Simulation summary

diamond cubic Si (space group Fd-3m), (001) surface, 5.4 Å film, hydrogen-capped by DFT (PBE) → electron affinity 3.4 eV
SiGe (space group Cm), (010) surface, 6.0 Å film, hydrogen-capped by DFT (PBE) → electron affinity 3.3 eV
Li3AlGa2O6 (space group C2/m), (100) surface, 12.6 Å film by DFT (PBEsol) → electron affinity 5.2 eV
Cd₃Zn₂S₅ (space group #8), (010)-oriented surface, 6.0 Å film by DFT (PBEsol) → electron affinity 4.1 eV
ZrGeO₄ (space group #88), (001)-oriented surface, 5.3 Å film by PBE0@PBE → electron affinity 3.0 eV
InAs, (110) film, about 11 Å thick by HSE06@PBE → electron affinity 4.1 eV
SiO2, (0001) film, about 7 Å thick, with Se for the outermost O by DFT (r2SCAN) → electron affinity 4.0 eV
InS (space group P-6m2), sheet, 4 layers by PBE+D3(BJ) → electron affinity 4.8 eV
W₃MoS₇Te (space group #8), freestanding sheet, 1 layer by DFT-LDA (remark: doubtful) → electron affinity 3.9 eV
zinc-blende SnC, (110)-oriented surface, 7.1 Å film, hydrogen-capped by DFT (r2SCAN) → electron affinity 2.3 eV
Sb₂OTe₂ (space group #12), freestanding sheet, 2 layers by PBE+D3 → electron affinity 3.7 eV
LaCuOSe (space group #129), (100)-oriented surface, 4.1 Å film by DFT (PBE) → electron affinity 2.9 eV
SnGeSeTe (space group #160), (112̄0)-oriented surface, 8.3 Å film by HSE03 → electron affinity 3.9 eV
PbSnO₂ (space group #129), freestanding sheet, 1 layer by rev-vdW-DF2 (remark: doubtful) → electron affinity 2.1 eV
BiSb₃Se₂Te₄, freestanding sheet by DFT (PBEsol) → electron affinity 4.4 eV
SnSi5 (space group P3m1), (11-20) surface, 4.0 Å film, hydrogen-capped by HSEsol → electron affinity 2.8 eV
Ba2CaMoO6 (space group Fm-3m), (110) surface, 8.9 Å film by DFT (PBEsol) → electron affinity 3.3 eV
cinnabar-type CdTe, (101̄0)-oriented surface, 5.2 Å film by DFT (PBEsol) → electron affinity 4.1 eV; vs measured: CdTe (F-43m): electron affinity = 4.28 eV
YNbO₄ (space group #4), (100)-oriented surface, 15.6 Å film by DFT (PBEsol) → electron affinity 4.1 eV
Na3As-type Na₃Sb, (0001)-oriented surface, 4.7 Å film by DFT (PBEsol) → electron affinity 2.2 eV; vs measured: Na3Sb (hexagonal, P63/mmc): electron affinity = 2.5 eV (n-type photocathode)
GeSSe (space group P3m1), sheet, 1 layer by DFT-LDA (remark: doubtful) → electron affinity 5.7 eV
Sn₂SeS₃ (space group #164), freestanding sheet, 3 layers by PBE+D3(BJ) → electron affinity 5.2 eV
KSbS₂ (space group #15), (001)-oriented surface, 14.8 Å film by HSE06@PBE → electron affinity 3.1 eV
SnGeO4 (space group P2/c), (001) surface, 7.6 Å film by DFT (PBE) → electron affinity 6.5 eV
rock-salt RbBr, (110)-oriented surface, 9.9 Å film by DFT-LDA → electron affinity 2.1 eV
InTe (space group #194), freestanding sheet, 3 layers by r2SCAN+rVV10 → electron affinity 4.2 eV
wurtzite CdS, (112̄0)-oriented surface, 6.2 Å film by DFT (PBE) → electron affinity 4.0 eV; vs measured: CdS (P63mc): electron affinity = 4.5 eV (approximate value)
SnGe3 (space group R3m), (11-20) surface, 12.7 Å film, hydrogen-capped by DFT (r2SCAN) → electron affinity 4.0 eV
TlGa₃Ge₄Te₄ (space group #8), freestanding sheet, 2 layers by PBE0+D3(BJ) (remark: doubtful: the step to a band edge, which was taken from another method's bands, may not hold here) → electron affinity 3.9 eV
Al₂PAs (space group #31), (100)-oriented surface, 5.9 Å film by DFT-LDA → electron affinity 5.4 eV
Si3GeSn2 (space group P3m1), (11-20) surface, 6.2 Å film, hydrogen-capped by DFT (PBEsol) → electron affinity 3.3 eV
Li₂PdO₂ (space group #71), (010)-oriented surface, 7.6 Å film by revPBE → electron affinity 2.8 eV